DFT results

HSE06 gives orthorhombic indium sulfide (In2S3) in Imm2, orthorhombic a calculated energy band gap of 1.9 eV. In the lab, In2S3 (β, I41/amd) shows a band gap of 2.1 eV (indirect).
r²SCAN gives orthorhombic Ga2InLuO6 in Pna21, orthorhombic a calculated energy band gap of 3.1 eV.
r²SCAN predicts that trigonal TlCs2I3 in P-3m1, trigonal has a calculated energy band gap of 3.5 eV.
r2SCAN+rVV10 predicts that tetragonal Be2SbI in I-42d, tetragonal has a calculated energy band gap of 2.0 eV.
HSE06 predicts that Li6NCl3 in R-3 has a calculated energy band gap of 3.8 eV.
r²SCAN predicts that rhombohedral LaCsO2 in R3m, rhombohedral has a calculated energy band gap of 3.5 eV.
HSE06 predicts that monoclinic CsSnCl3 in P21/c has a calculated energy band gap of 3.6 eV. Experimentally, CsSnCl3 (P21/c) has an optical gap of 3.33 eV (at room temperature, by UV-visible absorption spectroscopy, on a powder).
HSE06 gives triclinic RbSbS2 in P-1, triclinic a calculated energy band gap of 2.7 eV.
HSE06 predicts that tetradymite-type Sb2Te2S has a calculated energy band gap of 0.6 eV.
r²SCAN gives tetragonal Rh2SrP2 in I4/mmm, tetragonal a calculated energy band gap of 0.0 eV.
HSE06 gives LiGaH4 in P2/c a calculated energy band gap of 4.4 eV.
GW (G0W0 from r2SCAN) predicts that cubic GaRhNbLi in F-43m, cubic (start: r²SCAN) has a calculated energy band gap of 0.7 eV.
HSE06 gives tetragonal Zn2HgSe2Br2 in P-4m2, tetragonal a calculated energy band gap of 2.0 eV.
HSE06 gives Ba2SrF6 in Immm a calculated energy band gap of 8.7 eV.
HSE06 gives tetragonal cesium lead bromide a calculated energy band gap of 2.4 eV.
HSE06 predicts that rhombohedral Bi2Au3Na2Cs in R-3m, rhombohedral has a calculated energy band gap of 0.3 eV.
HSE06 predicts that M-YTaO4 in C2/c has a calculated energy band gap of 5.7 eV. In the lab, it shows a band gap of 5.0 eV (transmittance).
PBE predicts that rhombohedral AuBa3 in R-3m, rhombohedral has a calculated energy band gap of 0.0 eV.
HSE06 predicts that hexagonal lithium orthovanadate (Li3VO4) in P63mc, hexagonal has a calculated energy band gap of 5.8 eV. Experiment gives Li3VO4 (Pmn21) an optical gap of 3.87 eV (single crystal, UV-visible transmission edge).
HSE06 predicts that orthorhombic tungsten trioxide (WO3) in Cmcm, orthorhombic has a calculated energy band gap of 2.1 eV. In experiments on WO3 (P21/c), the band gap is 2.8 eV (approximate).
HSE06 gives K2CdZnSb2 in Pmma a calculated energy band gap of 1.0 eV.
r2SCAN+rVV10 gives NaLi2NbSe4 in I-42m a calculated energy band gap of 1.3 eV.
HSE06 gives Mg3SiO in Pm-3m a calculated energy band gap of 0.0 eV.
DD-RSH-CAM with spin-orbit coupling gives tetragonal Al2MgTe4 in I-42m, tetragonal a calculated energy band gap of 2.4 eV.
r2SCAN+rVV10 gives rhombohedral Sb2PoTe2 in R-3m, rhombohedral a calculated energy band gap of 0.0 eV.
HSE06 gives Li3CuCl4 in Pm-3m a calculated energy band gap of 2.7 eV.
r2SCAN+rVV10 predicts that Cs2Se in Fdd2 has a calculated energy band gap of 2.3 eV.
HSE06 gives orthorhombic HgIF in Cmc21, orthorhombic a calculated energy band gap of 2.9 eV.
r²SCAN predicts that rhombohedral V2ZrH3 in R-3m, rhombohedral has a calculated energy band gap of 0.0 eV.
r2SCAN+rVV10 gives tetragonal CuPbSeF in P4/nmm, tetragonal a calculated energy band gap of 1.1 eV.
HSE06 gives cubic AuCuS in Fd-3m, cubic a calculated energy band gap of 2.7 eV.
HSE06 predicts that trigonal Sr2KNF2 in P-3m1, trigonal has a calculated energy band gap of 2.4 eV.